How well do first-principles methods describe Ni2GaO2(BO3) ludwigite?

Volume
- calculated, r2SCAN+U: 9.27 Å³/atom
- calculated, hybrid DFT (HSE06): 9.25 Å³/atom
- measured: 9.27 Å³/atom (diffraction)